First-principles data

## orthorhombic Ge1 O8 Si3 [Cmmm], In replacing Si (In_{Si}) (site 2 of 2), 1 in 6
PBE results
lattice constant a: 6.285 angstrom
lattice parameter b: 6.176 angstrom
cell length c: 5.652 angstrom
⟨d_NN⟩ (dopant site, 6-fold coordination): 2.075 angstrom
per-atom volume change ΔV/V_0: 8.204 %

## orthorhombic Al4 B1 Sb5 [Imm2]
PBEsol results
lattice constant a: 4.204 angstrom
lattice parameter b: 21.22 angstrom
cell length c: 6.007 angstrom
theoretical density: 4.508 g/cm³
average distance from each atom to its closest neighbor: 2.516 angstrom
shortest interatomic contact: 2.292 angstrom

## rhombohedral Al1 Bi2 Fe1 O6 [R3], Ti replacing Bi (Ti_{Bi}) (site 1 of 2), 1 in 8
PBEsol results
lattice constant a: 5.439 angstrom
cell length c: 13.45 angstrom
⟨d_NN⟩ (dopant site, 6-fold coordination): 2.035 angstrom
per-atom volume change ΔV/V_0: -2.043 %

## Pd2GeSi [Pmn21]
PBEsol results
lattice constant a: 3.430 angstrom
lattice parameter b: 5.736 angstrom
cell length c: 6.176 angstrom
theoretical density: 8.570 g/cm³
average distance from each atom to its closest neighbor: 2.466 angstrom
shortest interatomic contact: 2.427 angstrom

## hexagonal Mo1 N2 Nb1 [P-6m2]
PBEsol results
lattice constant a: 2.932 angstrom
cell length c: 5.447 angstrom

## monoclinic S3 Te2 Zn5 [C2]
PBEsol results
lattice constant a: 12.58 angstrom
lattice parameter b: 5.636 angstrom
cell length c: 8.900 angstrom
theoretical density: 5.041 g/cm³
average distance from each atom to its closest neighbor: 2.386 angstrom
average distance d_avg from Te to the 4 nearest atoms: 2.600 angstrom

## h-ScN [P63/mmc]
r2SCAN results
lattice constant a: 3.713 angstrom
cell length c: 4.487 angstrom

## α-lead dioxide
PBEsol results
lattice constant a: 5.066 angstrom
lattice parameter b: 5.931 angstrom
cell length c: 5.478 angstrom
theoretical density: 9.652 g/cm³
average distance from each atom to its closest neighbor: 2.144 angstrom
shortest interatomic contact: 2.144 angstrom
measured: a = 4.948, b = 5.951, c = 5.497 Å (diffraction, on the paper's own axes), density 9.8 g/cm³ (α, columbite, X-ray density)

## marcasite-type osmium diantimonide
r2SCAN results
lattice constant a: 5.967 angstrom
lattice parameter b: 6.721 angstrom
cell length c: 3.242 angstrom
measured: a = 5.941, b = 6.687, c = 3.211 Å (diffraction, on the paper's own axes)

## orthorhombic N2 Ta1 W1 [Pmm2], C replacing N (C_{N}) (next to 2 Ta and 4 W), 4.17% C
r2SCAN results
lattice constant a: 2.879 angstrom
lattice parameter b: 8.702 angstrom
cell length c: 5.017 angstrom
⟨d_NN⟩ (dopant site, 6-fold coordination): 2.192 angstrom
per-atom volume change ΔV/V_0: 0.082 %

## zincblende indium phosphide, Ge replacing In (Ge_{In}), 1 in 27
PBEsol results
lattice constant a: 5.874 angstrom
⟨d_NN⟩ (dopant site, 4-fold coordination): 2.420 angstrom
per-atom volume change ΔV/V_0: -0.214 %

## PtSeTe [P3m1], P substituting for Se, 16.7% P
PBE+D3(BJ) results
lattice constant a: 3.902 angstrom
cell length c: 4.871 angstrom
⟨d_NN⟩ (dopant site, 3-fold coordination): 2.451 angstrom
per-atom volume change ΔV/V_0: -1.668 %